Calculated properties

| formula | symmetry | system | theory | remark | result | measured |
|---|---|---|---|---|---|---|
| orthorhombic CrWB2 | Amm2 | +2.4% biaxial strain in the (100) plane | r²SCAN | - | density of states N(E) averaged over approximately E_F ± 0.2 eV 0.581 states/eV per atom; mean Fermi speed 4.186 10⁵ m/s | - |
| YGaAl2N4 | C2/m | +1% uniaxial strain along [100] | LAK | doubtful: the cells may differ in a second way, such as a distortion that only some of them made, so their differences needn't come from the stated change | hole effective mass m_h* harmonically averaged over directions 0.494 m_0; E_strained − E_unstrained 7.326 meV per atom; σ (uniaxial, tension positive) 2.381 GPa | - |
| cubic Sr2HfSnO6 | Fm-3m | - | GGA-PBEsol | - | mean atomic volume 13.6 A^3/atom | - |
| monoclinic Ge3SeTe2 | C2/m | at 2 GPa | r²SCAN | doubtful: the gap is so narrow that the bands may be crossed or inverted | calculated minimum direct band gap 0.100 eV | - |
| trigonal WMoS2Se2 | P3m1 | +4.5% biaxial strain in the (0001) plane | PBE0@PBE | - | calculated minimum direct band gap 2.305 eV | WMoS2Se2 (alloy, P63/mmc): optical gap 1.74 eV (nanostructure, UV-Vis absorbance) |
| hexagonal PbCdSSe | P-6m2 | - | r2SCAN+D3(BJ) | doubtful: it includes the strain energy of another functional's geometry | ΔH_f -0.47 eV/atom | - |
| ZrS2 | - | isolated sheet | GGA-PBE | - | electron affinity (EA) 5.33 eV | - |
| orthorhombic W3MoS8 | Imm2 | - | GFN1-xTB (tight binding) | - | electron band mass 0.82 m_0 | - |
| monoclinic ZnAl6SnN8 | Pm | - | GGA-PBE | - | lattice constant a 5.167 Å; b-axis lattice constant 6.373 Å; c lattice constant 5.541 Å; density 4.169 g/cm³; average nearest-neighbor distance 1.913 Å; lattice parameter β (conventional cell) 90.15 ° | - |
| trigonal TiMoN2 | P-3m1 | - | RPBE | - | ΔH_f -1.03 eV/atom | - |
| rhombohedral Li4CaZnSn2 | R-3m | - | vdW-DF-cx | - | density of states N(E) averaged over approximately E_F ± 0.2 eV 0.285 states/eV per atom | - |
| CrTaS4 | P-6m2 | - | rev-vdW-DF2 | - | density of states N(E) averaged over approximately E_F ± 0.2 eV 0.430 states/eV per atom | - |
| orthorhombic GeSi3O8 | Cmmm | -0.75% uniaxial strain along [010] | r²SCAN | - | calculated minimum direct band gap 4.410 eV | - |
| hexagonal MoAsBr | P-6m2 | - | RPBE | - | calculated energy band gap 0.00 eV | - |
| HfMoO5 | C2/m | -1.6% uniaxial strain along [100] | PET-OMat-S (machine-learned potential) | - | mean atomic volume 14.5 A^3/atom | - |
| CuBr | P63/mmc | - | GGA-PBE | - | calculated minimum direct band gap 0.353 eV | CuBr (cubic, F-43m): band gap 2.94 eV (293 K) |
| orthorhombic Pb4S2SeTe | Cmmm | -2% uniaxial strain along [010] | GGA-PBEsol | - | maximum distance from Se to its first-shell neighbors 2.990 Å; average Poisson strain 0.142 % | - |
| trigonal BeGeBi2 | P3m1 | - | GGA-PBEsol | - | ΔH_f 0.30 eV/atom | - |
| monoclinic MoTiIrAl6 | P2 | at 7.5 GPa | GGA-PBEsol | - | density of states N(E) averaged over approximately E_F ± 0.2 eV 0.557 states/eV per atom | - |
| CsCl-type RbI | - | on the lattice of KI | GGA-PBE | - | static dielectric constant κ 7.0 | unstrained RbI (NaCl type, Fm-3m): static permittivity 4.91 |
| triclinic Cd4SnGeSi2N8 | P1 | - | GGA-PBE | doubtful: it includes the strain energy of another functional's geometry | ΔH_f -0.14 eV/atom | - |
| GaAlP2 | P3m1 | - | PET-MAD-S 1.6 (machine-learned potential) | without LO-TO splitting | maximum zone-center phonon frequency (no LO-TO splitting) 434 1/cm | - |
| orthorhombic In2O3 | Pbcn | - | PBE0@PBE | - | calculated energy band gap 3.12 eV | In2O3 (Ia-3): band gap 2.7 eV |
| tetragonal SrCo2As2 | I4/mmm | - | GGA-PBEsol | - | mean atomic volume 17.6 A^3/atom | - |